- MoPdNi2Ge2 in P4mm, No. 99: PET-OMat-S (machine-learned potential) atomic volume 14 Å3/atom
- Pb2SeS in P4/nmm, No. 129, m/n superlattice, m = 2, n = 2: PBEsol Hill-averaged shear modulus GH 31.14 GPa, VRH-averaged elastic modulus E 78.85 GPa, Poisson's ratio (Hill) 0.266, isotropic aggregate VP 3.484 km s⁻¹, shear sound speed (polycrystalline) 1.967 km s⁻¹, θD from elastic constants 216.8 K
- Mo2NiPt in P2/m, No. 10, m/n superlattice, m = 4, n = 4: HSE06 calculated energy gap 0.0 eV
- AuB2 in P6/mmm, No. 191: AM05 formation energy 0.7 eV/atom
- TiZnGa in P63/mmc: SOGGA formation energy -0.4 eV/atom
- YScTa2Ir4Sb4 in P21, 2 + 2 superlattice: r2SCAN atomic volume 21 Å3/atom
- KNaCd2Bi2 in P-3m1, No. 164: HSE06 average DOS within approximately ±0.4 eV of the Fermi level 0.076 states/eV per atom
- CoNiSn in Cmcm: MACE-MPA-0 (machine-learned potential) formation energy 0.0 eV/atom
- RuWCo2 in Pmm2, No. 25, m/n superlattice, m = 3, n = 3: PBEsol magnetic moment per atom 0.1 Bohr magnetons per atom
- CaMnO2 in Pmmm, No. 47, m/n superlattice, m = 3, n = 3: r2SCAN density 4.261 g/cm3, mean nearest-neighbour distance 2.264 Å, lattice parameter a 3.256 Å, b-axis lattice constant 4.685 Å, c-axis lattice parameter 9.733 Å, mean interatomic distance between calcium and its 6 nearest neighbouring atoms 2.356 Å
- MnNiSi in Pnma, No. 62: PBEsol average DOS within approximately ±0.4 eV of the Fermi level 0.504 states/eV per atom, electron spin polarization in an energy window around EF -42.79 %, maximum local spin moment 2.593 μB
- LaYCd6 in P4/nmm, No. 129, m/n superlattice, m = 2, n = 2: PBEsol atomic volume 23 Å3/atom
- VPd2 in Immm, No. 71: r2SCAN atomic volume 14 Å3/atom [measured: volume 14.18 Å³/atom (diffraction)]
- NiRuAl3 in Cmme, 2 + 2 superlattice: HSE06 average DOS within approximately ±0.4 eV of the Fermi level 0.277 states/eV per atom
- K2TiCl5 in P4/mmm, No. 123: MACE-MPA-0 (machine-learned potential) Hill-averaged shear modulus GH 4.63 GPa, VRH-averaged elastic modulus E 12.62 GPa, single-crystal elastic constant C11 30.11 GPa, single-crystal elastic constant C12 2.16 GPa, single-crystal elastic constant C13 7.43 GPa, single-crystal elastic constant C33 51.93 GPa
- Cs2TeSeS4 in P1: r2SCAN (remark: doubtful) mean high-frequency relative permittivity 6.811, isotropically averaged refractive index n(λ → ∞) 2.610